With vdW-DF3-opt2, we obtain for a 2D sheet of F2 O6 P2 Ti1 (#147) (layer number N = 1) a computed direct gap E_g,dir of 3.304 eV. Calculations on H1 N1 Zr1 (#216) with r2SCAN+SOC yield a computed direct gap E_g,dir of 2.257 eV. Calculations on a (010) slab of La1 N2 O1 Ta1 (#57) (5.6 Å slab) with r2SCAN meta-GGA yield a computed direct gap E_g,dir of 2.631 eV. Experiment gives bulk La1 N2 O1 Ta1 (alloy, Imma) a band gap of 2.0 eV (optical measurement). Calculations on a 2D sheet of Ga3 In3 Se1 Te5 (#8) (thickness of 2 layers) with HISS yield a computed direct gap E_g,dir of 2.096 eV. Calculations on a (110) slab of Li1 Na1 Se2 Zn1 (#12) (7.6 Å slab) with DFT (PBEsol) yield a computed direct gap E_g,dir of 2.259 eV. Calculations on AgBi2S3Cl (P21/m) with DFT-LDA yield a computed direct gap E_g,dir of 1.185 eV. Calculations on Au1 Co1 S2 (#166) with HSE06 hybrid DFT yield a computed direct gap E_g,dir of 2.644 eV. Calculations on the (11-20) surface of Sc2AsSb (R-3m) (3.9 Å film) with HSE06 hybrid DFT yield a computed direct gap E_g,dir of 1.568 eV.